crystal	space group	system	observed	functional	remark	result
MgZr2Rh	P4mm	(110) face, film thickness 9.1 Å	-	PBEsol	-	WF 3.92 eV
MgHf2Ir3	P4/mmm	(101) face, film thickness 9.0 Å	-	LDA	-	WF 3.49 eV
ScSiSe3	R-3	2D sheet, 1 monolayer	-	rVV10	-	valence band maximum below the vacuum level 6.24 eV
WSi2C3	P3m1	neutral vacant C site (Va_C) (next to 3 Si and 1 W), cell size N_atoms = 24	-	r²SCAN	-	average outward displacement of the defect's nearest neighbors -0.125 Å; maximum host-atom displacement 0.350 Å
HfPdIn	P-62m	-	-	HISS	-	calculated band gap Eg 0.00 eV
SO3	P2_1/c	substitutional Br impurity at the O site (Br_O) (site 1 of 3), 1-in-24 replacement	-	LDA	doubtful: it includes the strain energy of another functional's geometry	ΔE_sub 2.97 eV
RhAl8	I4/mmm	-	-	PBEsol+DMFT	-	maximum long-time d-shell magnetic moment in the paramagnetic phase 0.050 Bohr magnetons; max. d-shell μ_inst 1.141 Bohr magnetons; quasiparticle mass enhancement factor m*/mb 1.015
Hg2STe	I-42d	(110) face, film thickness 4.4 Å	-	HSE06	-	calculated band gap Eg 2.02 eV
Ta3NbN4O4	C2	-	-	PBEsol	-	V/N 13.0 Å3/atom
LuVO4	C2/c	substitutional Sb impurity at the vanadium site (Sb_V), 1-in-4 replacement	undoped LuVO4 (I41/amd): band gap = 3.79 eV (normal-incidence reflectance maximum)	HSE06	-	calculated maximum gap around the Fermi energy 4.499 eV; calculated gap between the highest occupied and lowest unoccupied levels 4.499 eV
Y3GaN	Pm-3m	neutral vacant Y site (Va_Y), 40-atom cell, chemical potentials of the pure elements	-	PBEsol	-	formation enthalpy 2.11 eV
TbB12	Fm-3m	-	-	PBEsol	-	V/N 7.9 Å3/atom
CuTi2O5	C2/c	neutral O vacancy (3-fold site), 32-atom cell	-	PBEsol	-	net magnetic moment of the simulation cell (spin only) 0.001 Bohr magnetons; highest spin moment of any atom 0.402 Bohr magnetons
Zr2Rh2Ag	P4/mbm	-	-	sX-LDA	doubtful	mean density of states in a window of roughly ±0.2 eV centred on EF 0.744 states/eV per atom
Sc3Ir2In3	P-62m	(10-10) face, film thickness 6.4 Å	-	PET-OMAD-S (machine-learned potential)	-	E_surf 1.68 J/m2
AgNi2VS4	P-42m	-	-	HSE06	-	highest spin moment of any atom 0.944 Bohr magnetons
AgCl	R3m	(11-20) face, film thickness 10.4 Å	AgCl (Fm-3m): electron affinity = 3 eV	WC	-	electron affinity 4.83 eV
SeO2	Pmc2_1	-	-	HSE06+D3	-	calculated maximum gap around the Fermi energy 5.202 eV; calculated gap between the highest occupied and lowest unoccupied levels 5.202 eV
V2Au3	P4/nmm	(110) face, film thickness 9.3 Å	-	PBEsol	not the ground state	E_surf 1.49 J/m2
Ag3Cu2	P4/mmm	(101) face, film thickness 11.1 Å	-	r²SCAN	-	E_surf 1.27 J/m2
NaTaN2	I-42d	(110) face, film thickness 15.0 Å	-	r2SCAN+D3(BJ)-ATM	-	E_surf 2.15 J/m2
Sn2Pt3S3Se7	P3m1	neutral vacant Pt site (Va_Pt) (site 1 of 3), 45-atom cell, chemical potentials of the pure elements	-	rVV10	-	formation enthalpy 3.30 eV
Rh3Sn	I4/mmm	(100) face, film thickness 7.9 Å	-	r²SCAN	-	average nearest-neighbor distance ⟨dNN⟩ 2.682 Å; distance between the top and bottom atomic planes of the slab 6.298 Å; smallest interatomic separation 2.644 Å
Sc4N2O3	C2/m	-	-	HSE06	-	V/N 12.4 Å3/atom